Calculated properties

CrGaSe3 (Cmc21), two-dimensional (2D) nanosheet, number of layers: 2
functional: HSE
electron affinity (EA): 4.82 eV

nickel sulphide (P42/mmc)
functional: r²SCAN
volume per atom: 15.6 A^3/atom
expt.: NiS (R3m): volume 13.96 Å³/atom (diffraction)

(001)-oriented Zr2Pd2Au surface (Cmcm), film 4.9 angstroms in thickness
functional: r²SCAN+D3(BJ)-ATM+SOC
density of states within about 0.2 eV of the Fermi energy: 0.702 states/eV per atom

W5Mo (P4/mmm), (101) surface, 12.0 Å film
functional: r²SCAN+SOC
theoretical energy band gap: 0.00 eV

Ni3Cu2Al (C2/m)
functional: GGA-PBEsol
volume per atom: 11.0 A^3/atom

G-phase MnAl12, Zn_Al, substitution level 1/24
functional: optPBE-vdW
remark: doubtful: it includes the strain energy of another functional's geometry
ΔE_sub: 0.21 eV

Ti2PtPdGa2 (P-6m2)
functional: PET-MAD-S 1.6 (machine-learned potential)
VRH shear modulus G: 53.32 GPa
isotropic Young's modulus in the Voigt–Reuss–Hill (VRH) scheme: 142.9 GPa
C11: 269.8 GPa
C12: 132.0 GPa
C13: 95.75 GPa
C33: 187.9 GPa

MoNi2Si2 (P4/mbm), (100) surface, 13.4 Å film
functional: HISS
theoretical energy band gap: 0.00 eV